cubic intermetallic RuTi₂ in Fm3̄m by DFT-PBEsol -> cell volume per atom 17.4 Å^3/atom
rhombohedral RbLaS₂ (rubidium lanthanum sulfide) in R3̄m by MACE-MPA-0+D3(BJ) (machine-learned potential) -> cell volume per atom 30.1 Å^3/atom [measured: volume 30.54 Å³/atom (293 K, diffraction)]
monoclinic Li₂V₆O₁₃ (lithium vanadium oxide) in C2/m by PBE+U -> cell volume per atom 11.7 Å^3/atom [measured: volume 11.09 Å³/atom (293 K, diffraction)]
ZrTiS3Se in P3m1, +2% uniaxial strain along [11-20] by r²SCAN+D3(BJ) -> cell volume per atom 21.8 Å^3/atom